Q: What does optB88-vdW give for GaCa in Cmcm, #63?
A: The average volume per atom is 25.4 Å³/atom.

Q: What does r2SCAN meta-GGA give for the (100) surface of ZnInAlSe4 in I-4?
A: The ionization energy is 6.10 eV.

Q: What does r2SCAN meta-GGA give for a (103)-oriented Nb2HfC2 surface in Immm, #71?
A: The E_vac − EF is 3.85 eV.

Q: What does r2SCAN+DMFT at 600 K with a fixed double counting, paramagnetic, with an assumed rate for phonons give for Co3Mn4 in I4/mmm, #139 (double counting: fixed, bands: r2scan, kelvin: 600)?
A: The ρ_DMFT(600 K) is 114.8 uOhm cm and the S(600 K) from paramagnetic DMFT is 6 uV/K.

Task: estimate the HSE06 hybrid DFT result for GaTmO3 in P63cm, #185 (remark: 4f moments left out).
Answer: magnetic moment 0.00 μB per atom

Q: What does fully quasi-harmonic phonons in HSE06 (with r2SCAN's k-mesh correction) give for Lu2CaO4 in Pnma, #62?
A: The full-QHA orientation-averaged linear expansion coefficient αL at 300 K with the HSE06 hybrid functional is 12.1 10⁻⁶/K.

Task: estimate the r2SCAN+rVV10 result for CdMgS2 in Pmn21, #31.
Answer: bulk modulus B 62 GPa

Task: estimate the r2SCAN's bands fitted to HSE06's (with spin-orbit coupling) result for AlBe2CuTe4 in I-42m, #121.
Answer: electronic band gap used (HSE06 hybrid functional, spin-orbit effects included) 2.01 eV

Task: estimate the r2SCAN meta-GGA result for a (001)-oriented Fe2DyB2 surface in I4/mmm, #139.
Answer: surface energy γ 2.14 J/m2

Task: estimate the Boltzmann equation in r2SCAN result for CuGeAsS in R3m, #160 (remark: without scattering by electrons).
Answer: ratio of κL in the most conductive direction to that in the least conductive at 300 K (Boltzmann transport, r²SCAN) 1.19, lattice contribution to the thermal conductivity along the least conducting axis at 300 K, calculated by solving the BTE with the r²SCAN functional 12.99 W m⁻¹ K⁻¹ and isotropic average of the lattice thermal conductivity at 300 K at the r2SCAN level 14.61 W m⁻¹ K⁻¹

Task: estimate the phonons at Γ and the response to a field (r2SCAN) result for KP in P212121, #19.
Answer: low-frequency dielectric constant used as input to AMSET 9.6 and effective polar optical phonon energy 18 meV

Task: estimate the r2SCAN+U result for V2Ga4O9 in P-3c1, #165.
Answer: ΔHf -2.26 eV per atom

Task: estimate the r2SCAN meta-GGA result for Ti3MoNi in Cmcm.
Answer: volumetric mass density 6.66 g/cm3, energy above the convex hull of competing phases 16 meV/atom, cohesive energy Ec 5.07 eV per atom and DOS(EF) 0.82 per eV per atom

Task: estimate the r2SCAN meta-GGA result for the (11-23) surface of RhB in P63/mmc.
Answer: E_vac − EF 4.96 eV

Task: estimate the GGA-PBEsol result for ZrGe2 in Cmcm, #63.
Answer: bulk modulus B 120 GPa

Q: What does the Boltzmann equation for a metal (r2SCAN, scaled by Ziman's formula, with PBEsol's spin-orbit correction) give for Hf2CAs in P63/mmc?
A: The Ziman resistivity ρe-ph at T = 77 K (r²SCAN plus SOC correction, if any) is 4.55 uOhm cm.

Q: What does r2SCAN meta-GGA give for Nb2Sn3ZnO9 in Cm, #8?
A: The volumetric mass density is 5.78 g/cm3, the energy above the convex hull of competing phases is 88 meV/atom and the cohesive energy Ec is 5.34 eV per atom.

Q: What does r2SCAN meta-GGA give for CrAl3Mg2S8 in R-3m, #166?
A: The bulk modulus B is 88 GPa.

Task: estimate the Boltzmann equation in r2SCAN+U result for LiMn16O32 in Pm.
Answer: κC/(κP + κC) at T = 300 K (r2SCAN+U phonon BTE) 6.00 % and average frequency-normalised phonon broadening at 300 K at the r2SCAN+U level 1.3 %

Q: What does r2SCAN meta-GGA give for Hf2CBi in P63/mmc, #194?
A: The ΔHf is -0.67 eV per atom.

Task: estimate the r2SCAN meta-GGA result for Al in Fm-3m.
Answer: average volume per atom 15.9 Å³/atom
In the lab, it shows a volume of 16.60 Å³/atom (diffraction).

Q: What does r2SCAN meta-GGA give for AlTi3O in Cmcm, #63?
A: The average volume per atom is 13.7 Å³/atom.

Task: estimate the Meep, on r2SCAN result for KAl2Ge2 in I4/mmm.
Answer: image contrast of the mask's dense lines 92.7 % and mask ΔBF between two pitches 17.9 nm

Q: What does r2SCAN meta-GGA give for Ba2BiO4 in I4/mmm?
A: The average volume per atom is 18.4 Å³/atom.

Q: What does r2SCAN+rVV10 give for InCd2AgS4 in Cm, #8?
A: The average volume per atom is 24.6 Å³/atom.

Q: What does r2SCAN meta-GGA give for Sc3SiC in P4/mbm?
A: The average volume per atom is 17.3 Å³/atom.

Task: estimate the r2SCAN meta-GGA result for AlLiSe2 in I-42d, #122.
Answer: TDDFT absorption depth at 30.4 nm 367.0 nm, TDDFT absorption depth at 58.4 nm 32.7 nm, TDDFT reflectance at 30.4 nm 0.13 %, TDDFT reflectance at 58.4 nm 3.9 % and ratio of the absorption depth at 30.4 nm to that at 58.4 nm 11.2

Q: What does r2SCANh give for Mn3NaCl8 in C2/m, #12 (remark: the magnetic order is undecided)?
A: The magnetic moment is 0.00 μB per atom.

Task: estimate the Boltzmann equation in r2SCAN+U result for Fe2Ba3TeO9 in P63mc, #186.
Answer: κC/(κP + κC) at T = 300 K (r2SCAN+U phonon BTE) 15.37 % and mean fractional linewidth ⟨Γ/ω⟩ at T = 300 K from the r2SCAN+U phonon Boltzmann equation 2.36 %

Task: estimate the rev-vdW-DF2 result for BiSbTe2 in P3m1.
Answer: average volume per atom 34.3 Å³/atom

Q: What does r2SCAN meta-GGA give for Sr2AuSb in Fm-3m?
A: The volumetric mass density is 6.69 g/cm3 and the cohesive energy Ec is 3.46 eV per atom.

Q: What does phonons alone in PBEsol, at 300 K give for Sc5SeS5 in C2/m, #12?
A: The electron λ_mfp(300 K) is 6.4 nm.